First-principles data

tetragonal Hf₂SrBaO₆ (P4/mmm, #123) by LAK → formation enthalpy -3.8 eV atom⁻¹
WCrO6 (Pm) by DFT-HSE06 → theoretical lowest direct bandgap 3.815 eV
monoclinic Sn₂VS₂Se₄ (Cm, #8) by DFT (LDA) → density of states within about 0.2 eV of the Fermi energy 0.569 states/eV per atom, spin polarization around the Fermi energy 49.63 %, largest local spin magnetic moment μ_spin 0.854 μ_B
VWSi4 (Cmmm), +1% uniaxial strain along [100], other dimensions held by DFT (LDA) → density of states within about 0.2 eV of the Fermi energy 0.328 states/eV per atom
rhombohedral Ta₂AgLiO₆ (R3, #146), -0.5% equibiaxial strain in (0001) by DFT-PBEsol → average volume per atom 11 Å3/atom
stannite copper cadmium tin selenide by DFT-HSE06 → theoretical energy band gap 0.6 eV [experimental value: band gap 0.9 eV]
rhombohedral Ta₂Li₁₆N₈O (R3̄, #148), +1.5% equibiaxial strain in (0001) by DFT-PBE → lattice parameter along the a axis 6.070 Å, c 25.18 Å, density 3.727 g cm⁻³, nearest-neighbor distance averaged over all atoms 2.022 Å, distance from oxygen to the closest atom in its first coordination shell 1.936 Å, longest O bond length in the first coordination shell 2.068 Å
Ga2AlPAs2 (Imm2), -1% biaxial strain in the (001) plane by DFT-PBE (remark: doubtful) → static k value 14
CuIn4 (C2/m), at 6 GPa by DFT-PBEsol → longest Cu bond length in the first coordination shell 2.662 Å, change in cell volume -8.813 %
trigonal SiGe (P3m1, #156), ε_[11̄00] = -1%, uniaxial by DFT-PBE → strain energy 1.000 meV/atom, uniaxial normal stress (compression negative) -1.434 GPa
diamond (carbon) by PBEsol0 → theoretical lowest direct bandgap 7.685 eV [experimental value: smallest direct gap 7.3 eV (diamond, Γ25'v to Γ15c)]
tetragonal AlBiSb₂ (P4̄m2, #115) by DFT-PBEsol (remark: doubtful: the cell is unstable against strain in DFT) → C11 51.43 GPa, C12 28.39 GPa, C13 38.68 GPa, C33 64.97 GPa, C44 -20.91 GPa
cinnabar cadmium telluride, lattice fixed to that of HgTe by DFT-PBEsol → nearest-neighbor distance averaged over all atoms 2.800 Å, Cd-site bond length averaged over the 4 nearest neighbours 2.832 Å
WZ indium arsenide, +0.5% equibiaxial strain in (0001) by DFT-PBEsol → theoretical energy band gap 0.0 eV [experimental value: InAs (wurtzite, P63mc): band gap 0.48 eV (nanostructure, 10 K, polarized photocurrent spectroscopy)]
tetragonal TiHfSr₂O₆ (P4/mmm, #123), under 12 GPa pressure by DFT-PBEsol → lattice parameter along the a axis 5.531 Å, c 3.940 Å, density 6.855 g cm⁻³, nearest-neighbor distance averaged over all atoms 2.095 Å
SnSb₂S₂Te₂, two-dimensional (2D) nanosheet, -1% in-plane biaxial strain by PET-OMAD-S (machine-learned potential) (remark: without LO-TO splitting) → highest-frequency Γ mode without LO–TO splitting 240 1/cm
TaSbO5 (Amm2) by DFT-PBEsol → density 6.574 g cm⁻³, nearest-neighbor distance averaged over all atoms 1.929 Å, lattice parameter along the a axis 3.841 Å, lattice parameter b 3.862 Å, c 13.03 Å, Sb-site bond length averaged over the 6 nearest neighbours 1.983 Å
orthorhombic FeMg₃Si₂O₈ (Pmc2₁, #26), ε_[010] = +1.5%, uniaxial by DFT-r2SCAN → average volume per atom 11 Å3/atom
monoclinic AlGa₅P₆ (Cm, #8), +3% equibiaxial strain in (001) by DFT-PBEsol → average volume per atom 21 Å3/atom
orthorhombic Pd₂GeSi (Pmn2₁, #31) by PW91 → formation enthalpy -0.4 eV atom⁻¹
HfZrGe2S8 (P422) by PET-MAD-S 1.6 (machine-learned potential) → arithmetic mean of the Voigt and Reuss shear moduli 44.34 GPa, VRH-averaged elastic modulus E 116.3 GPa, C11 161.8 GPa, C12 88.44 GPa, C13 61.36 GPa, C33 180.7 GPa
monoclinic AlSr₄SbO₈ (C2/m, #12) by DFT-PBE → directionally averaged hole effective mass (harmonic mean) 2.684 mₑ, arithmetic mean of the Voigt and Reuss shear moduli 68.83 GPa, VRH-averaged elastic modulus E 171.4 GPa
orthorhombic Pd₃Mg (Cmmm, #65), [001] axis strained by -3.6%, remaining dimensions unchanged by DFT-PBE → nearest-neighbor distance averaged over all atoms 2.735 Å, distance from magnesium to the closest atom in its first coordination shell 2.735 Å, longest Mg bond length in the first coordination shell 2.870 Å
Ag3Cu5O4 (Cm) by vdW-DF-cx → directionally averaged hole effective mass (harmonic mean) 0.673 mₑ